First-principles data

When Tm2Si2O7 (C2/m) is calculated with DFT-PBE, the mass per unit volume is 5.91 g/cm^3 and the E_hull (compound itself excluded from the hull) is -20 meV/atom. As measured, it has a density of 5.91 g/cm³ (type C (monoclinic), powder, X-ray density).
When As8P8Te4 (P-1) is calculated with DFT-r2SCAN, the ε(0) is 8.3.
We ran r2SCAN+rVV10 on strontium azide (Fddd) and found that its heat of formation is -0.29 eV per atom. In the lab, it shows a formation enthalpy of 1.7 kcal/mol.
When KCrVF₆ (P6₃mc) is calculated with r2SCAN+U, the mass per unit volume is 3.06 g/cm^3.
We ran DFT-r2SCAN on Ag₂FeGeSe₄ (I-42m) and found that its max. atomic moment is 3.32 μB, its net magnetization is 0.00 T and its min(E_non-FM) − EFM is -12 meV per magnetic atom.
When TiV₂O₃ (P4/mmm) is calculated with DFT-r2SCAN, the rigidity modulus is 136 GPa and the modulus of elasticity is 339 GPa.
When FeSn₂F₇ (Cmcm) is calculated with r2SCAN+U+rVV10, the mass per unit volume is 4.19 g/cm^3 and the E_hull (compound itself excluded from the hull) is 113 meV/atom.
We ran DFT-PBE on potassium tetrafluoromanganate(III) (P2₁/c) and found that its net magnetization is 0.67 Bohr magnetons per atom.
We ran a learned potential, which relaxed it where DFT didn't on Li₄FePd₅ (P-6m2) and found that its volume of the structure optimised with an ML potential alone is 13.52 Å^3/atom, its formation energy of the structure optimised solely with a machine-learnt potential is -0.324 eV per atom and its E_hull (ML potential only, no DFT relaxation) is 38 meV/atom.
When Li₂CrO₃ (C2/c) is calculated with DFT-r2SCAN, the net magnetization is 0.33 Bohr magnetons per atom.
When Er₂MgGe₂ (P4/mbm) is calculated with DFT-PBE, the volume is 21.9 Å^3/atom.
When CoNpTe (F-43m) is calculated with r2SCAN+rVV10, the max. atomic moment is 3.42 μB, the net magnetization is 0.00 T and the min(E_non-FM) − EFM is -14 meV per magnetic atom.
When Li₃Ge₂Si₄N₉ (Cm) is calculated with DFT-r2SCAN, the rigidity modulus is 115 GPa and the modulus of elasticity is 277 GPa.
When ZrNCl (R-3m) is calculated with rev-vdW-DF2, the E_exfol is 14.1 meV/Å².
We ran G0W0 from r2SCAN on LiGaSi2O6 (P21/c) and found that its calculated difference between the direct and fundamental G0W0 band gaps without excitonic effects is 0.02 eV.
When Li2RaZrS4 (I-42m) is calculated with DFT-r2SCAN, the heat of formation is -1.81 eV per atom.
When uranium digermanide (Cmmm) is calculated with DFT-r2SCAN, the calculated band gap is 0.00 eV. As measured, it has a band gap of 0 eV (orthorhombic, a metal, no gap).
When Ra₂PdUO₆ (I4/m) is calculated with r2SCAN+rVV10, the net magnetization is 0.00 Bohr magnetons per atom.
We ran r2SCAN+U on lithium iron(III) pyrophosphate (P2₁) and found that its mass per unit volume is 3.05 g/cm^3.
We ran r2SCAN+U on Sr₂TiReO₆ (P4/mcc) and found that its max. atomic moment is 1.13 μB, its net magnetization is 0.00 T, its absolute DOS spin polarization at EF is 0.0 % and its min(E_non-FM) − EFM is -293.3 meV per magnetic atom.
When NaVF₃ (Pnma) is calculated with DFT-HSE06, the calculated band gap is 3.59 eV.
When K₂NaMnP₂ (Ibam) is calculated with DFT-PBE, the heat of formation is -0.38 eV per atom.
When Cr₂TaO₆ (Pna2₁) is calculated with r2SCAN+U+rVV10, the max. atomic moment is 2.19 μB, the net magnetization is 0.63 T and the min(E_non-FM) − EFM is 12 meV per magnetic atom.
When cotunnite-type zirconia is calculated with DFT-HSE06, the volume is 10.0 Å^3/atom. When ZrO2 (P21/c) is measured, the volume is 11.70 Å³/atom (diffraction).
We ran DFT-r2SCAN on K₃Li₂CuSe₃ (P-4m2) and found that its mass per unit volume is 3.37 g/cm^3, its E_hull (compound itself excluded from the hull) is 23 meV/atom and its cohesive energy per atom is 3.10 eV per atom.
We ran DFT-HSE06 on LuAlCl6 (C2/c) and found that its calculated band gap is 5.73 eV.
When NaIr2As2 (I4/mmm) is calculated with DFT-r2SCAN, the net magnetization is 0.00 Bohr magnetons per atom.
We ran DFT-r2SCAN on La2CuAlO6 (R-3) and found that its mass per unit volume is 6.82 g/cm^3, its E_hull (compound itself excluded from the hull) is 51 meV/atom and its cohesive energy per atom is 6.13 eV per atom.
We ran DD-r2SCANH with spin-orbit coupling on cesium hexachloroantimonate (R-3m) and found that its calculated band gap is 4.28 eV.
When ceria (CeO₂) (Fm-3m) is calculated with r2SCAN+U, the net magnetization is 0.00 Bohr magnetons per atom.
When Pa₂TiO₆ (C2/c) is calculated with DFT-r2SCAN, the mean Li half-cell voltage on discharge to 0.05 V is 0.23 V, the specific capacity for lithium down to 0.05 V is 501 mAh/g and the volume expansion on discharge to 0.05 V vs. Li metal is 78 %.
When KCu₃O₄ (P4/mmm) is calculated with r2SCAN+rVV10, the volume is 13.8 Å^3/atom.